Calculated properties

We ran r²SCAN+rVV10 on Hg$_{24}$Mg$_7$RhSe$_{32}$ [P$\bar{4}$3m] and found that its volume is 28.1 Å³ per atom.
When BiPb$_2$Te$_4$ [C2/m] is calculated with r²SCAN+rVV10, the density is 7.73 g/cm³, the cohesive energy is 2.99 eV/atom and the states at Fermi level is 0.366 per eV per atom.
We ran GGA-PBEsol on Pd5Be4P [P4/mmm] and found that its formation energy is -0.56 eV per atom.
We ran r²SCAN on Ga$_4$O$_9$Sc$_2$ [P$\bar{3}$c1] and found that its bulk modulus is 216 GPa.
When NiPt [P3m1] is calculated with r²SCAN, the formation energy is -0.06 eV per atom. When NiPt (P4/mmm) is measured, the formation enthalpy is -19 kJ/mol (298 K, calorimetry).
When Al$_3$PS$_3$ [Pmn2$_1$] is calculated with r²SCAN+rVV10, the volume is 21.4 Å³ per atom.
When Al$_6$Nb$_3$Sc$_4$Zr [P6mm] is calculated with r²SCAN, the mean energy of a set of vacancies is 2.31 eV.
We ran r²SCAN on HfN$_3$Sc$_2$ [Immm] and found that its density is 7.53 g/cm³, its energy above competing phases is -3 meV/atom, its cohesive energy is 6.96 eV/atom and its states at Fermi level is 0.18 per eV per atom.